SiGe2Sb4 (space group P2_1/m) by PBEsol → density of states within about 0.4 eV of the Fermi energy 0.343 states/eV per atom
ordered Ta0.5Nb0.5C (space group C2/m), C2/m ordering by PBE (remark: doubtful: it includes the strain energy of another functional's geometry) → E − E(Cm ordering) -0.237 meV atom⁻¹
ordered AlP0.5Sb0.5 (space group R3m) by PBEsol → V/N 24.6 A^3/atom
PbMgSe2 (space group P3m1), in the unit cell of PbCdSe2 by PET-MAD-S 1.6+D3(BJ) (machine-learned potential) → wavenumber of the lowest-lying optical phonon at the Brillouin zone centre (negative if imaginary) 15.08 cm⁻¹
As2Te3 (diarsenic tritelluride), 2D sheet, uniaxially strained by -0.75% along a shortest lattice vector by PBE → ionisation energy 4.57 eV
Ba2YNbO6 (barium yttrium niobate) (space group Fm-3m), in the unit cell of Ba2ScNbO6 by PBE (remark: without LO-TO splitting) → top zone-centre optical mode 862 cm⁻¹ [lab value: unstrained Ba2YNbO6 (Fm-3m): highest zone-centre phonon = 806 cm⁻¹ (powder, Raman)]
Ba2PbHfO6 (space group P4/mmm) by r2SCAN+rVV10 (remark: doubtful) → harmonic average of the effective mass of holes over crystal directions 1.488 m_0
Ta2Mo4Co7 (space group R3m) by MACE-MPA-0 (machine-learned potential) → incompressibility 220 GPa
Hf3Zr2CN4 (space group R3m), +1% biaxial strain in the (10-10) plane by MACE-MPA-0 (machine-learned potential) → V/N 12.2 A^3/atom
PtNiGe (space group Pm), +2% uniaxial strain along [001] by PBEsol → V/N 13.6 A^3/atom
ordered WSe1.5Te0.5 (space group Imm2) by PBE+D3(BJ) → maximum distance from Se to its first-shell neighbors 2.548 Å
ZnS (zinc monosulfide) (space group P6_3mc), -1% (0001) biaxial strain by PBEsol → V/N 19.0 A^3/atom [lab value: unstrained ZnS (16-layer polytype, P63mc): volume = 19.78 Å³/atom (diffraction)]
CoCuAl (space group Pm), pressure: 2.5 GPa by PBE → magnetic moment per atom 0.18 Bohr magnetons per atom
Fe2CoMnNi4 (space group Pmmm) by PW91 → density of states within about 0.2 eV of the Fermi energy 0.806 states/eV per atom, near-E_F spin polarization -41.10 %, maximum local spin moment 3.144 Bohr magnetons
La2MnSnO6 (space group C2/m), -1% uniaxial strain along [100] by PBEsol → maximum distance from Sn to its first-shell neighbors 2.082 Å, average transverse strain 0.293 %
NbMoS2Se2 (space group P-6m2) by PBE+D3(BJ) → density of states within about 0.2 eV of the Fermi energy 0.471 states/eV per atom
Sc5AlIn2N8 (space group P2), (001) biaxial strain, ε_∥ = -2.25%, ε_⊥ = 0 by PBEsol → harmonic average of the effective mass of holes over crystal directions 0.533 m_0, E_strain 19.89 meV atom⁻¹, avg. in-plane stress (+ = tension) -12.94 GPa
B20 RuGe (space group P213), +1.5% biaxial strain in the (001) plane by MACE-MPA-0+D3(BJ) (machine-learned potential) → V/N 14.4 A^3/atom
ordered Hf0.5Ti0.5O2 (space group Pmn2_1), +2.25% (001) biaxial strain by PBE → V/N 19.0 A^3/atom
Ti2ZrMoSi4 (space group Pm), -3% uniaxial deformation along [001] by PBE → density of states within about 0.2 eV of the Fermi energy 0.601 states/eV per atom, E_strain 7.275 meV atom⁻¹, applied uniaxial stress (σ > 0 for tension) -4.910 GPa
ordered Cd0.5Zn0.5F2, 2D sheet, uniaxially strained by +2.4% along a shortest lattice vector by PW91 (remark: doubtful) → harmonic average of the effective mass of holes over crystal directions 3.053 m_0
Tm3Fe2Zn2 (space group Pnma) by PBE → lattice parameter a 16.27 Å, b-axis lattice constant 3.854 Å, unit-cell parameter c 8.754 Å
ScVTe4 (space group P-6m2) by LDA → magnetic moment per atom 0.14 Bohr magnetons per atom
Si3Se2O4 (space group C2) by PBE → V/N 18.2 A^3/atom
ordered Al0.75In0.25N (space group Pm-3m) by LDA → electron band mass 0.36 m_0
Dy2Fe14Ga3C2 (space group C2/m) by PBE → V/N 12.7 A^3/atom
ordered PtGe0.5Si0.5 (space group Pmn2_1) by PBEsol → V/N 15.5 A^3/atom
moissanite-6H (carborundum), initial space group P63mc by PET-OMat-S (machine-learned potential) → structural energy difference relative to the R3m form -1.06 meV atom⁻¹
ordered In0.5Ga0.5N (space group P3m1) by PBE → lattice parameter a 3.398 Å, unit-cell parameter c 11.12 Å, mass per unit volume 6.345 g/cc, average distance from each atom to its closest neighbor 2.034 Å
Ta2WMoC4 (space group Amm2) by r2SCAN → ΔE_f -0.26 eV atom⁻¹
Sr2SnNbO6 (space group P4/mmm) by SevenNet-0 (machine-learned potential) (remark: without LO-TO splitting) → top zone-centre optical mode 617 cm⁻¹
Sb (elemental antimony) (space group I4_1/amd) by PBEsol → V/N 28.2 A^3/atom [lab value: Sb (R-3m): volume = 29.96 Å³/atom (4 K, diffraction)]